DFT results

formula; space group; case; lab value; method; result
ScZr2N3; Immm; -; -; DFT-r2SCAN; "resistivity at 300 K of a square wire 8 nm wide in r2SCAN, with any correction for spin-orbit coupling 20.2 μΩ cm; Drude lifetime of the electrons at 300 K in r2SCAN, with any correction for spin-orbit coupling 7.8 fs; phonon-limited resistivity at 77 K by Ziman's formula in r2SCAN, with any correction for spin-orbit coupling 0.82 μΩ cm; plasma energy in r2SCAN, with any correction for spin-orbit coupling 6.94 eV; rise of the phonon-limited resistivity with temperature at 300 K 0.462 % per K; ratio of the highest to the lowest resistivity by direction in r2SCAN, with any correction for spin-orbit coupling 1.42"
B2 nickel monosilicide; Pm-3m; -; NiSi (Pnma): plasma energy = 3.8 eV (Drude fit to optical constants); DFT-r2SCAN; "resistivity at 300 K of a square wire 8 nm wide in r2SCAN, with any correction for spin-orbit coupling 31.5 μΩ cm; Drude lifetime of the electrons at 300 K 7.26 fs; phonon-limited resistivity at 77 K by Ziman's formula in r2SCAN, with any correction for spin-orbit coupling 3.51 μΩ cm; plasma energy in r2SCAN 5.88 eV; rise of the phonon-limited resistivity with temperature at 300 K in r2SCAN, with any correction for spin-orbit coupling 0.357 % per K; ratio of the highest to the lowest resistivity by direction in r2SCAN, with any correction for spin-orbit coupling 1.00"
Pd3Se2; R32; -; -; DFT-r2SCAN; "resistivity at 300 K of a square wire 8 nm wide in r2SCAN, with any correction for spin-orbit coupling 45.0 μΩ cm; Drude lifetime of the electrons at 300 K 16.16 fs; phonon-limited resistivity at 77 K by Ziman's formula in r2SCAN, with any correction for spin-orbit coupling 4.34 μΩ cm; plasma energy in r2SCAN 3.42 eV; rise of the phonon-limited resistivity with temperature at 300 K in r2SCAN, with any correction for spin-orbit coupling 0.357 % per K; ratio of the highest to the lowest resistivity by direction in r2SCAN, with any correction for spin-orbit coupling 1.02"
Ca2Al3Ge; R-3m; -; -; DFT-r2SCAN; "resistivity at 300 K of a square wire 8 nm wide in r2SCAN, with any correction for spin-orbit coupling 30.4 μΩ cm; Drude lifetime of the electrons at 300 K in r2SCAN, with any correction for spin-orbit coupling 10.5 fs; phonon-limited resistivity at 77 K by Ziman's formula in r2SCAN, with any correction for spin-orbit coupling 2.37 μΩ cm; plasma energy in r2SCAN, with any correction for spin-orbit coupling 4.92 eV; rise of the phonon-limited resistivity with temperature at 300 K in r2SCAN, with any correction for spin-orbit coupling 0.379 % per K; ratio of the highest to the lowest resistivity by direction in r2SCAN, with any correction for spin-orbit coupling 1.21"
MoB2; P63/mmc; spin-orbit: if heavy; -; DFT-r2SCAN; resistivity at 300 K of a square wire 8 nm wide in r2SCAN, with any correction for spin-orbit coupling 17.3 μΩ cm
YZrNi2; Amm2; spin-orbit: if heavy; -; DFT-r2SCAN; resistivity at 300 K of a square wire 8 nm wide in r2SCAN, with any correction for spin-orbit coupling 42.4 μΩ cm
Sc2TiN3; P-3m1; spin-orbit: if heavy; -; DFT-r2SCAN; resistivity at 300 K of a square wire 8 nm wide in r2SCAN, with any correction for spin-orbit coupling 33.4 μΩ cm
Mg5VRh6; Cmmm; -; -; DFT-r2SCAN; "resistivity at 300 K of a square wire 8 nm wide in r2SCAN, with any correction for spin-orbit coupling 19.7 μΩ cm; Drude lifetime of the electrons at 300 K in r2SCAN, with any correction for spin-orbit coupling 19.9 fs; phonon-limited resistivity at 77 K by Ziman's formula in r2SCAN, with any correction for spin-orbit coupling 1.59 μΩ cm; plasma energy in r2SCAN, with any correction for spin-orbit coupling 4.79 eV; rise of the phonon-limited resistivity with temperature at 300 K in r2SCAN, with any correction for spin-orbit coupling 0.366 % per K; ratio of the highest to the lowest resistivity by direction 1.19"
Sc2GeAs; Cmcm; -; -; DFT-r2SCAN; "resistivity at 300 K of a square wire 8 nm wide in r2SCAN, with any correction for spin-orbit coupling 38.2 μΩ cm; Drude lifetime of the electrons at 300 K in r2SCAN, with any correction for spin-orbit coupling 16.6 fs; phonon-limited resistivity at 77 K by Ziman's formula in r2SCAN, with any correction for spin-orbit coupling 4.61 μΩ cm; plasma energy in r2SCAN 2.92 eV; rise of the phonon-limited resistivity with temperature at 300 K in r2SCAN, with any correction for spin-orbit coupling 0.373 % per K; ratio of the highest to the lowest resistivity by direction in r2SCAN, with any correction for spin-orbit coupling 2.34"
YNiIn; P-62m; -; -; DFT-r2SCAN; "resistivity at 300 K of a square wire 8 nm wide in r2SCAN, with any correction for spin-orbit coupling 31.3 μΩ cm; Drude lifetime of the electrons at 300 K in r2SCAN, with any correction for spin-orbit coupling 7.3 fs; phonon-limited resistivity at 77 K by Ziman's formula in r2SCAN, with any correction for spin-orbit coupling 8.57 μΩ cm; plasma energy in r2SCAN 3.77 eV; rise of the phonon-limited resistivity with temperature at 300 K in r2SCAN, with any correction for spin-orbit coupling 0.352 % per K; ratio of the highest to the lowest resistivity by direction in r2SCAN, with any correction for spin-orbit coupling 2.60"
BaRhCu2; R3m; -; -; DFT-r2SCAN; "resistivity at 300 K of a square wire 8 nm wide in r2SCAN, with any correction for spin-orbit coupling 18.9 μΩ cm; Drude lifetime of the electrons at 300 K in r2SCAN, with any correction for spin-orbit coupling 21.5 fs; phonon-limited resistivity at 77 K by Ziman's formula in r2SCAN, with any correction for spin-orbit coupling 2.45 μΩ cm; plasma energy in r2SCAN 4.29 eV; rise of the phonon-limited resistivity with temperature at 300 K in r2SCAN, with any correction for spin-orbit coupling 0.348 % per K; ratio of the highest to the lowest resistivity by direction in r2SCAN, with any correction for spin-orbit coupling 5.80"
Ba2PdCu; P63/mmc; -; -; DFT-r2SCAN; "resistivity at 300 K of a square wire 8 nm wide in r2SCAN, with any correction for spin-orbit coupling 45.1 μΩ cm; Drude lifetime of the electrons at 300 K in r2SCAN, with any correction for spin-orbit coupling 14.0 fs; phonon-limited resistivity at 77 K by Ziman's formula in r2SCAN, with any correction for spin-orbit coupling 6.73 μΩ cm; plasma energy in r2SCAN 3.39 eV; rise of the phonon-limited resistivity with temperature at 300 K in r2SCAN, with any correction for spin-orbit coupling 0.341 % per K; ratio of the highest to the lowest resistivity by direction in r2SCAN, with any correction for spin-orbit coupling 1.22"
antiperovskite Ti3InC; Pm-3m; -; -; DFT-r2SCAN; "resistivity at 300 K of a square wire 8 nm wide in r2SCAN, with any correction for spin-orbit coupling 65.4 μΩ cm; Drude lifetime of the electrons at 300 K in r2SCAN, with any correction for spin-orbit coupling 13.7 fs; phonon-limited resistivity at 77 K by Ziman's formula in r2SCAN, with any correction for spin-orbit coupling 5.21 μΩ cm; plasma energy in r2SCAN, with any correction for spin-orbit coupling 2.88 eV; rise of the phonon-limited resistivity with temperature at 300 K in r2SCAN, with any correction for spin-orbit coupling 0.389 % per K; ratio of the highest to the lowest resistivity by direction in r2SCAN, with any correction for spin-orbit coupling 1.00"
CaCu3Zn2; Cmmm; spin-orbit: if heavy; -; DFT-r2SCAN; resistivity at 300 K of a square wire 8 nm wide in r2SCAN, with any correction for spin-orbit coupling 12.1 μΩ cm
LiTiGa6; P4/mmm; spin-orbit: if heavy; -; DFT-r2SCAN; resistivity at 300 K of a square wire 8 nm wide in r2SCAN, with any correction for spin-orbit coupling 37.3 μΩ cm
Y3Ge2; P4/mbm; -; -; DFT-r2SCAN; "resistivity at 300 K of a square wire 8 nm wide in r2SCAN, with any correction for spin-orbit coupling 121.6 μΩ cm; Drude lifetime of the electrons at 300 K in r2SCAN, with any correction for spin-orbit coupling 4.8 fs; phonon-limited resistivity at 77 K by Ziman's formula in r2SCAN, with any correction for spin-orbit coupling 24.47 μΩ cm; plasma energy in r2SCAN, with any correction for spin-orbit coupling 2.78 eV; rise of the phonon-limited resistivity with temperature at 300 K in r2SCAN, with any correction for spin-orbit coupling 0.350 % per K; ratio of the highest to the lowest resistivity by direction 2.70"